Calculated properties

Cd4SeTe3 (space group Pm) was studied in SevenNet-l3i5 (machine-learned potential), where its atomic volume equals 34.8 Å^3/atom.
Within PET-OMat-S (machine-learned potential), Fe2BiAsO6 (space group R3) ((0001) in-plane biaxial strain of +3%) is found to have an atomic volume of 14.2 Å^3/atom.
Within PBE+D3(BJ), KBi2 (space group Fd-3m) (+2.4% biaxial strain in the (001) plane) (remark: doubtful: the k-mesh, or the interpolation on it, may be too coarse) is found to have an atomic volume of 35.7 Å^3/atom.
ScAuNAs (space group R3m) (under 3 GPa pressure) was studied in r2SCAN, where its atomic volume equals 18.5 Å^3/atom.
In experiments on Ti (P63/mmc), the volume is 17.66 Å³/atom (diffraction). Within SevenNet-l3i5 (machine-learned potential), Ti (space group Fm-3m) is found to have an atomic volume of 17.3 Å^3/atom.
Experiment gives unstrained CsCl (Fm-3m) a volume of 43.24 Å³/atom (diffraction). rock-salt CsCl (space group Fm-3m) (+0.5% uniaxial strain along [111]) was studied in CHGNet 0.3.0 (machine-learned potential), where its atomic volume equals 45.2 Å^3/atom.
Ta3V7Ge6 (space group P-62m) was studied in PBE, where its atomic volume equals 15.0 Å^3/atom.
cubic antiperovskite Ba3NSb (space group Pm-3m) was studied in PET-OMat-S (machine-learned potential), where its atomic volume equals 34.4 Å^3/atom.
GdNi3B (space group Pm-3m) was studied in PBEsol, where its atomic volume equals 12.7 Å^3/atom.
HfNiSi (hafnium nickel silicide) (space group F-43m) ((001) in-plane biaxial strain of -2.25%) was studied in PBEsol, where its atomic volume equals 15.3 Å^3/atom.
Within PBEsol, Pd2Ni2SiGe3 (space group Pm) ((001) in-plane biaxial strain of +1%) is found to have an atomic volume of 14.3 Å^3/atom.
CuAsPCl (space group P3m1) was studied in LDA, where its atomic volume equals 17.7 Å^3/atom.